Simulation summary

According to GGA-PBE, HfSnSi2O8 (I-4m2) (+1% biaxial strain in the (110) plane) has a unit-cell parameter a of 6.621 Å, a c lattice constant of 6.127 Å, a crystallographic density D_x of 5.953 g/cc, a mean nearest-neighbour (NN) spacing of 1.735 Å, a shortest Sn nearest-neighbour distance of 2.134 Å and a first-shell Sn bond distance (max.) of 2.308 Å. At the PBE+D3(BJ) level, SnCSi2Te8 (P3m1) shows a unit-cell parameter a of 7.150 Å, a c lattice constant of 14.57 Å, a crystallographic density D_x of 3.109 g/cc and a mean nearest-neighbour (NN) spacing of 2.435 Å. At the GGA-PBEsol level, Mg2AsCl (R3m) (-1.5% equibiaxial strain in (0001)) shows a unit-cell parameter a of 4.301 Å, a c lattice constant of 19.26 Å, a crystallographic density D_x of 2.567 g/cc, a mean nearest-neighbour (NN) spacing of 2.515 Å, a shortest Cl nearest-neighbour distance of 2.645 Å and a first-shell Cl bond distance (max.) of 2.773 Å. According to PBE+U, the strontium cobalt rhodium oxide Sr6Co2Rh3O15 (R32) has a unit-cell parameter a of 9.657 Å and a c lattice constant of 13.06 Å. According to GGA-PBEsol, Pb4TeSe3 (Pm-3m) has a unit-cell parameter a of 6.182 Å, a crystallographic density D_x of 8.388 g/cc, a mean nearest-neighbour (NN) spacing of 3.091 Å, a shortest Pb nearest-neighbour distance of 3.091 Å and a first-shell Pb bond distance (max.) of 3.091 Å. According to GGA-PBEsol, BaCu2PAs (I4mm) has a unit-cell parameter a of 4.087 Å, a c lattice constant of 11.56 Å, a crystallographic density D_x of 6.369 g/cc and a mean nearest-neighbour (NN) spacing of 2.556 Å. At the GGA-PBEsol level, the cobalt nickel silicide CoNi3Si8 (Pmmm) (uniaxial strain ∥ [001]: +1.2%) shows a unit-cell parameter a of 3.793 Å, a length of lattice vector b of 5.301 Å, a c lattice constant of 7.675 Å, a crystallographic density D_x of 4.947 g/cc, a mean nearest-neighbour (NN) spacing of 2.309 Å and a shortest Ni nearest-neighbour distance of 2.315 Å. Measurements on MnTe (hexagonal, P63/mmc) at ambient pressure find a density of 6 g/cm³ (298 K). At the GGA-PBEsol level, manganese(II) telluride (I-4m2) (under 1.5 GPa pressure) shows a unit-cell parameter a of 4.366 Å, a crystallographic density D_x of 5.357 g/cc, a mean nearest-neighbour (NN) spacing of 2.640 Å, a shortest Te nearest-neighbour distance of 2.640 Å, a first-shell Te bond distance (max.) of 2.640 Å and a volume change of -3.369 %. According to GGA-PBE, Mg3YFeZn (Cmmm) has a unit-cell parameter a of 12.67 Å, a length of lattice vector b of 19.46 Å and a c lattice constant of 3.992 Å. According to r2SCAN meta-GGA, the magnesium zinc oxide Mg2ZnO3 (P-3m1) (+2.4% equibiaxial strain in (0001)) has a unit-cell parameter a of 3.063 Å, a c lattice constant of 14.44 Å, a crystallographic density D_x of 4.584 g/cc, a mean nearest-neighbour (NN) spacing of 2.132 Å, a shortest O nearest-neighbour distance of 2.123 Å and a first-shell O bond distance (max.) of 2.156 Å. At the GGA-PBE level, Ba4NiZn intermetallic (F-43m) shows a unit-cell parameter a of 15.44 Å. In experiments on MgGeO3 (R-3), a = 4.938, c = 13.743 Å (diffraction) and the density is 4.97 g/cm³ (ilmenite). At the GGA-PBEsol level, ilmenite-type magnesium metagermanate shows a unit-cell parameter a of 4.962 Å, a c lattice constant of 13.77 Å, a crystallographic density D_x of 4.917 g/cc and a mean nearest-neighbour (NN) spacing of 1.903 Å. At the GGA-PBEsol level, GaAl intermetallic (R-3m) (-3% equibiaxial strain in (0001)) shows a unit-cell parameter a of 2.849 Å. As measured, unstrained Ta2O5 (rhombic) has a density of 8.2 g/cm³. At the GGA-PBEsol level, tantalum(V) oxide (Cmmm) (+1% equibiaxial strain in (100)) shows a unit-cell parameter a of 3.822 Å, a length of lattice vector b of 13.14 Å, a c lattice constant of 3.907 Å, a crystallographic density D_x of 7.477 g/cc, a mean nearest-neighbour (NN) spacing of 1.944 Å and a shortest Ta nearest-neighbour distance of 1.911 Å. According to r2SCAN meta-GGA, In7AlAs6Sb2 (Pm) has a unit-cell parameter a of 7.569 Å, a length of lattice vector b of 4.356 Å, a c lattice constant of 14.48 Å, a crystallographic density D_x of 5.386 g/cc, a mean nearest-neighbour (NN) spacing of 2.622 Å and a lattice parameter β (conventional cell) of 100.2 deg. Experiment gives MgSiN2 (Pna21) a density of 3.12 g/cm³ (X-ray density, X-ray powder diffraction). According to r2SCAN meta-GGA, chalcopyrite magnesium silicon nitride has a unit-cell parameter a of 4.587 Å, a c lattice constant of 8.014 Å, a crystallographic density D_x of 3.167 g/cc, a mean nearest-neighbour (NN) spacing of 1.835 Å, a shortest Si nearest-neighbour distance of 1.750 Å and a first-shell Si bond distance (max.) of 1.750 Å.